Computed values

## Ba₂AgAl₃Sn₄ (P4̄m2)
r2SCAN results
volume: 27 Å³/atom

## CsAsSe₂ (P2₁/c)
r2SCAN+rVV10 results
volume: 33 Å³/atom
experimental value: volume 33.99 Å³/atom (292 K, diffraction)

## LaAgSe₂ (P4̄2₁m)
r2SCAN+rVV10 results
volume: 28 Å³/atom

## Na₃U₂VSe₆ (C2/m)
r2SCAN results
volume: 25 Å³/atom

## Li₅PuO₅ (C2/m)
r2SCAN results
volume: 11 Å³/atom

## BaCa₂Zr₂O₇ (Imm2)
r2SCAN results
volume: 15 Å³/atom

## TiTaMnRu (F4̄3m)
r2SCAN results
volume: 14 Å³/atom

## Rb₃Bi₃UTe₈ (R3̄m)
r2SCAN+rVV10 results
volume: 40 Å³/atom